Calculated properties

Q: What does LDA give for orthorhombic TiMo$_{3}$S$_{4}$Se$_{4}$ in Pmm2?
A: The ΔE$_{f}$ is -0.93 eV/atom.

Q: What does PBEsol give for hexagonal cesium magnesium bromide in P6$_{3}$/mmc?
A: The electron band mass is 0.30 m_0.

Task: estimate the PBE result for beta-silicon nitride in P6$_{3}$/m (remark: without LO-TO splitting).
Answer: highest Γ-point phonon frequency 1028 1/cm
Experimentally, it has a highest zone-centre phonon of 1047 cm⁻¹ (Raman).

Task: estimate the LDA result for hexagonal TiReS$_{2}$Te$_{2}$ in P-6m2.
Answer: mean atomic volume 19.9 Å3/atom

Q: What does SevenNet-l3i5 (machine-learned potential) give for hexagonal LiRu$_{3}$Si$_{2}$ in P6/mmm?
A: The ΔE$_{f}$ is -0.17 eV/atom.

Q: What does rev-vdW-DF2 give for NbSTe in R3m?
A: The DOS near E$_{F}$ (about ±0.2 eV) is 1.057 states/eV per atom and the mean magnitude of the group velocity on the Fermi surface is 1.943 10⁵ m/s.

Task: estimate the PBE+D3(BJ) result for indium nitride (-0.75% (0001) biaxial strain).
Answer: min. optical phonon freq. at Γ (imag. as negative) 79.63 1/cm

Task: estimate the GW (G0W0 from PBE) result for AlSb in F-43m.
Answer: calculated minimum vertical band gap 2.357 eV
As measured, AlSb (F-43m) has a smallest direct gap of 2.22 eV (zincblende, 298 K, electroreflectance).

Task: estimate the PBEsol result for tetragonal ordered W$_{0.75}$Mo$_{0.25}$O$_{3}$ in P4mm (+0.75% (001) biaxial strain).
Answer: relative change in the (001) interplanar spacing -0.617 %

Q: What does r²SCAN give for SrZrO3 in Imma?
A: The mean atomic volume is 15.5 Å3/atom.
Experimentally, SrZrO3 (Pnma) has a volume of 13.79 Å³/atom (diffraction).

Q: What does PBEsol give for Zn6MoWN8 in Pm (+1.5% biaxial strain in the (010) plane, other dimensions held)?
A: The harmonic average of the effective mass of holes over crystal directions is 1.403 m_0, the energy difference ΔE with respect to the unstrained lattice is 5.706 meV/atom and the mean in-plane stress (negative in compression) is 5.120 GPa.

Task: estimate the r2SCAN+D3(BJ) result for rhombohedral LaYAl$_{2}$O$_{6}$ in R32 (uniaxial strain ε = +1.2% along [11-20]).
Answer: n$_{avg}$ (long-wavelength limit, mean over directions) 2.039

Task: estimate the MACE-MPA-0 (machine-learned potential) result for orthorhombic Al$_{2}$SiO$_{5}$ in Cmcm.
Answer: mean atomic volume 9.5 Å3/atom
In the lab, Al2SiO5 (P-1) shows a volume of 9.13 Å³/atom (diffraction).

Task: estimate the SevenNet-0 (machine-learned potential) result for tetragonal Sr$_{2}$HfTaO$_{6}$ in I4/m (remark: without LO-TO splitting).
Answer: highest Γ-point phonon frequency 670 1/cm

Task: estimate the PBE result for ErFe4C4 in P42/nmc (remark: 4f levels left out).
Answer: calculated gap between occupied and unoccupied bands at the sampled k-points (may overestimate the band gap, reported as 0 below 0.1 eV) 0.00 eV

Task: estimate the PET-OMAD-S (machine-learned potential) result for hexagonal hafnium silicate in P-6m2 (-4.5% (0001) biaxial strain).
Answer: mean atomic volume 22.0 Å3/atom
In experiments on unstrained HfSiO4 (I41/amd), the volume is 10.73 Å³/atom (diffraction).

Q: What does PBEsol give for hexagonal niobium phosphide in P-6m2?
A: The bulk modulus K is 200 GPa.
Experimentally, NbP (I41md) has a bulk modulus of 207 GPa (synchrotron XRD in a diamond anvil cell).

Task: estimate the PET-MAD-S 1.6 (machine-learned potential) result for monoclinic Pt$_{2}$IrNiSi$_{4}$ in Pm (uniaxial strain ε = +1.5% along [001]).
Answer: energy difference ΔE with respect to the unstrained lattice 1.949 meV/atom and uniaxial stress (tension positive) 2.923 GPa

Q: What does r2SCAN+rVV10 give for trigonal GeBi$_{4}$Te$_{7}$ in P-3m1 (remark: without LO-TO splitting)?
A: The highest Γ-point phonon frequency is 152 1/cm.

Task: estimate the PBEsol result for monoclinic ordered Sn$_{0.5}$Si$_{0.5}$O$_{2}$ in C2/m.
Answer: relative energy E$_{rel}$ (reference: Pmn21 ordering) -6.493 meV/atom and harmonic average of the effective mass of holes over crystal directions 1.508 m_0

Task: estimate the LDA result for monoclinic CsYAl$_{8}$ in C2/m.
Answer: mean bond length between the Cs site and its 22 nearest neighbours 3.718 angstrom

Task: estimate the PBEsol result for tetragonal CaHfLi$_{2}$Sn$_{4}$ in P4/mmm.
Answer: calculated VBM–CBM gap 0.00 eV

Task: estimate the Stillinger-Weber (force field) result for zinc-blende HgSe in F-43m (-2.4% biaxial strain in the (111) plane) (remark: without LO-TO splitting).
Answer: highest Γ-point phonon frequency 223 1/cm
Experimentally, unstrained HgSe (F-43m) has a highest zone-centre phonon of 133 cm⁻¹ (90 K, Raman scattering).

Q: What does LAK give for rhombohedral Ti$_{2}$NbTa$_{2}$C$_{5}$ in R3m?
A: The DOS near E$_{F}$ (about ±0.2 eV) is 0.274 states/eV per atom.